DFT results

| Formula | Symmetry | Method | Volume [Å³ per atom] | observed |
|---|---|---|---|---|
| FeCo2Ni | R3m | DFT (PBE) | 11.1 | - |
| ZrNb3B8 | P6/mmm | r2SCAN meta-GGA | 9.5 | - |
| CoCu2 | I4/mmm | MEAM (force field) | 11.7 | - |
| Al7BSb4As4 | Pm | MACE-MPA-0 (machine-learned potential) | 25.3 | - |
| In2AlGaAs3Sb | Pmm2 | DFT (PBEsol) | 26.8 | - |
| Y2Pd2Pb | P4/mbm | vdW-DF-cx | 22.0 | volume 21.95 Å³/atom (diffraction) |
| Sn8Sb4Br3Cl | R-3m | DFT (PBE) | 31.9 | - |
| Ta4CrW3N8 | P3m1 | PET-OMat-S (machine-learned potential) | 10.5 | - |
| Zn3SiSe | P3m1 | r2SCAN+D3(BJ) | 19.5 | - |
| rutile VO2 | - | DFT-LDA | 9.3 | volume 9.77 Å³/atom (diffraction) |
| C16 Zr2Ni | - | EAM (force field) | 17.8 | volume 18.47 Å³/atom (diffraction) |
| W3GeSi5 | Fmm2 | MACE-MPA-0 (machine-learned potential) | 13.8 | - |
| BiSbSTe2 | R3m | PET-OMAD-S+D3(BJ) (machine-learned potential) | 27.9 | - |
| ordered Mg0.5Cd0.5S | P3m1 | PET-MAD-S 1.6 (machine-learned potential) | 24.0 | - |
| K4Na2Al2As3P | Cm | PET-OMat-S (machine-learned potential) | 27.5 | - |
| Li2TaNbO6 | R3 | MACE-MPA-0 (machine-learned potential) | 11.7 | - |